Bi$_{2}$MgHgS$_{5}$ in C2/m | r2SCAN | volume: 24.3 Å3/atom
LuSc$_{2}$Hf$_{6}$ in R3m | r2SCAN | volume: 23.5 Å3/atom
Na$_{2}$CrNbO$_{4}$ in P6$_{3}$/mmc | r2SCAN | volume: 10.5 Å3/atom
LiCeNi$_{4}$As$_{4}$ in Pmma | r2SCAN | volume: 15.9 Å3/atom
SrPt$_{3}$Si$_{2}$ in P6/mmm | r2SCAN | volume: 17.6 Å3/atom
IrO(OH) in R3m | r2SCAN+rVV10 | volume: 9.4 Å3/atom
PCl$_{5}$ in P6$_{3}$/mmc | r2SCAN+D4 | volume: 26.7 Å3/atom
Na2NiRhO6 in C2/c | r2SCAN+U | volume: 11.8 Å3/atom
SnTa$_{4}$Te$_{4}$ in P4/mcc | r2SCAN+rVV10 | volume: 31.0 Å3/atom
FeTi$_{2}$O$_{5}$ in P1 | r2SCAN+U | volume: 10.8 Å3/atom; vs experiment: FeTi2O5 (Cmcm): volume = 11.62 Å³/atom (diffraction)
BaAl$_{2}$TiO$_{6}$ in C2/m | r2SCAN+rVV10 | volume: 13.3 Å3/atom
Pt$_{3}$Tl in Pm$\bar{3}$m | r2SCAN | volume: 16.8 Å3/atom
KCuF4 in Cmc21 | HSE06+D3 | volume: 13.8 Å3/atom
C2PN3Cl4 in Cmcm | r2SCAN+D4 | volume: 19.4 Å3/atom
Ta4C2N in P63/mmc | r2SCAN | volume: 12.2 Å3/atom
CeCoAl in Cmcm | PBE | volume: 20.7 Å3/atom
NaMn$_{3}$O$_{6}$ in P1 | PBE | volume: 11.3 Å3/atom
RbTiF5 in I4/mmm | r2SCAN+rVV10 | volume: 16.9 Å3/atom
SrNi4Sn2 in I4/mcm | r2SCAN | volume: 16.9 Å3/atom
Zr$_{3}$Ni$_{3}$Bi$_{4}$ in I$\bar{4}$3d | r2SCAN | volume: 20.2 Å3/atom
LiNi$_{2}$O$_{4}$ in Imma | r2SCAN+U | volume: 9.2 Å3/atom
H$_{2}$POI$_{3}$ in Cm | optB86b-vdW | volume: 25.6 Å3/atom
Eu$_{2}$ZnH$_{4}$Br$_{2}$ in C2 | r2SCAN | volume: 20.3 Å3/atom
OsNCl$_{4}$ in Cmc2$_{1}$ | r2SCAN | volume: 27.1 Å3/atom